Calculated properties

compound & space group & case & functional & remark & result & experiment \\
\hline
NiAgIn2 & Imm2 & - & PET-OMat-S (machine-learned potential) & - & mean atomic volume 19.3 Å³ per atom & - \\
Mg$_2$LaPt intermetallic & #63 & $\mathrm{Li_{Mg}}$, 1 in every 12 substituted & r2SCAN meta-GGA & - & a 4.281 Å; cell length b 10.47 Å; unit cell dimension c 8.337 Å; mean dopant–neighbour distance over the 12 closest atoms 3.200 Å; change in average atomic volume -0.423 % & - \\
Mg$_3$Y$_3$Au$_2$Cu intermetallic & #189 & (10-10) surface, 19.6 Å thin film & HSE06 hybrid DFT & - & E$_{vac}$ − E$_F$ 3.20 eV & - \\
Mg$_4$Au$_2$Sn intermetallic & #166 & $\mathrm{V_{Sn}}$ (q = 0), 28-atom simulation cell & AM05 & - & average DOS within approximately ±0.4 eV of the Fermi level 0.352 states/eV per atom & - \\
Ga2AlAsSb2 & Pm & Zn substituting for Ga (site 1 of 4), 1 in 8 & HSE06 hybrid DFT & - & computed largest eigenvalue gap in the neighborhood of the Fermi level 0.436 eV; computed occupied-unoccupied gap 0.000 eV & - \\
Sc$_6$GeTe$_5$ & #12 & - & SOGGA & doubtful: it includes the strain energy of another functional's geometry & formation energy per atom -1.15 eV atom⁻¹ & - \\
La$_2$ScIr$_4$Sb$_3$ (lanthanum scandium iridium antimonide) & #21 & $\mathrm{Cu_{Ir}}$ (site 1 of 3), 1 in every 12 substituted & GGA-PBEsol & - & energy of substitution 0.22 eV & - \\
Pd$_2$Si (palladium silicide) & #225 & - & DFT-LDA & - & average DOS within approximately ±0.2 eV of the Fermi level 0.584 states/eV per atom; mean Fermi speed 5.478 10⁵ m/s & - \\
La$_3$Pd$_2$NiSn$_3$ intermetallic & #189 & - & r2SCAN meta-GGA & - & average DOS within approximately ±0.2 eV of the Fermi level 0.273 states/eV per atom & - \\
Cs$_2$KInCl$_6$ (cesium potassium indium chloride) & #225 & (110) surface, 7.7 Å thin film & HSE06 hybrid DFT & - & surface formation energy 0.15 J/m2 & - \\
MoPt$_9$In$_2$ intermetallic & #123 & - & r²SCAN+SOC & - & average DOS within approximately ±0.4 eV of the Fermi level 0.582 states/eV per atom & - \\
RuCu$_3$Al$_6$ intermetallic & #156 & - & r²SCAN+rVV10+SOC & - & average DOS within approximately ±0.4 eV of the Fermi level 0.207 states/eV per atom & - \\
Ca$_5$AuSi$_2$ (calcium gold silicide) & #69 & - & HISS & - & average DOS within approximately ±0.4 eV of the Fermi level 0.412 states/eV per atom & - \\
Mo3ReS4Se4 & P3m1 & I substituting for Se (site 3 of 4), 1 in 12 & TM & doubtful: it includes the strain energy of another functional's geometry & energy of substitution 1.61 eV & - \\
ScHfP2 & R-3m & (11-20) surface, 12.9 Å film & GGA-PBEsol & - & E$_{vac}$ − E$_F$ 3.99 eV & - \\
CaY2Al9 & R-3m & neutral Y-on-Al antisite (site 2 of 3), 48-atom cell & GGA-PBEsol & - & average DOS within approximately ±0.4 eV of the Fermi level 0.467 states/eV per atom & - \\
PbHfO3 & R-3 & (11-20) surface, 11.3 Å film & r2SCAN meta-GGA & - & electron affinity 2.41 eV & - \\
SrRh$_2$Sn$_2$ intermetallic & #139 & (101) surface, 8.2 Å thin film & MS-PBEl & - & computed VBM–CBM gap 0.00 eV & - \\
HfO2 & P4/nbm & - & r2SCAN meta-GGA & - & mean atomic volume 11.0 Å³ per atom & HfO2 (P21/c): volume 11.53 Å³/atom (diffraction) \\
Ga$_2$Ge$_2$O$_7$ & #12 & $\mathrm{Nb_{Ge}}$, 1 in every 6 substituted & GGA-PBEsol & - & computed largest eigenvalue gap in the neighborhood of the Fermi level 2.080 eV; computed occupied-unoccupied gap 0.000 eV & - \\
FrNa2Cu3P2 & R-3m & - & BEEF-vdW & - & effective mass of electrons 0.23 m0 & - \\
Hf$_2$RhZn intermetallic & - & thin film exposing the (110) face, about 9 Å thick, with iridium in place of the outermost rhodium & optB88-vdW & - & computed VBM–CBM gap 0.00 eV & - \\
La$_3$ZnO$_6$ (lanthanum zinc oxide) & #36 & $\mathrm{V_{La}}$ (q = 0) (site 1 of 2), relative to the pure elements, supercell of 40 atoms & optB88-vdW & doubtful: it includes the strain energy of another functional's geometry & defect formation energy 13.37 eV & - \\
NbW$_2$Ge$_2$Si$_4$ & #107 & (110) surface, 9.2 Å thin film & HISS & - & average DOS within approximately ±0.2 eV of the Fermi level 0.386 states/eV per atom & - \\
Ni4AgIn & F-43m & neutral Ag vacancy, 24-atom cell & GGA-PBEsol & not the ground state; doubtful & average DOS within approximately ±0.4 eV of the Fermi level 1.094 states/eV per atom & - \\
Pd$_5$S$_2$ (palladium sulfide) & #2 & $\mathrm{V_{Pd}}$ (q = 0) (3-fold site), 28-site supercell, μ_S at the S-rich limit & HSE06 hybrid DFT & doubtful: it includes the strain energy of another functional's geometry & defect formation energy 0.28 eV & - \\
KCO$_2$H & #63 & (100) surface, 11.7 Å thin film & HSE06 hybrid DFT & - & computed VBM–CBM gap 6.28 eV & - \\
Cd$_3$Zn$_2$SeTe$_4$ & #22 & $\mathrm{P_{Te}}$ (next to 2 Cd and 2 Zn), 1 in every 12 substituted & r²SCAN+SOC & doubtful: it includes the strain energy of another functional's geometry & energy of substitution 1.41 eV & - \\
Zr$_3$TiVN$_5$ (zirconium titanium vanadium nitride) & #44 & (010) surface, 6.7 Å thin film & HSE06 hybrid DFT & not the ground state; doubtful: it includes the strain energy of another functional's geometry & surface formation energy 1.50 J/m2 & - \\
CdHg$_3$ZnTe$_5$ (cadmium mercury zinc telluride) & #160 & - & BEEF-vdW & doubtful: it includes the strain energy of another functional's geometry & formation energy per atom -0.18 eV atom⁻¹ & - \\
TaAuAg & P4/nmm & (110) surface, 8.1 Å film & r2SCAN meta-GGA & - & E$_{vac}$ − E$_F$ 4.44 eV & - \\
RuCo$_2$Ni$_2$Al$_5$ intermetallic & #38 & (010) surface, 6.0 Å thin film & vdW-DF2 & - & E$_{vac}$ − E$_F$ 4.99 eV & - \\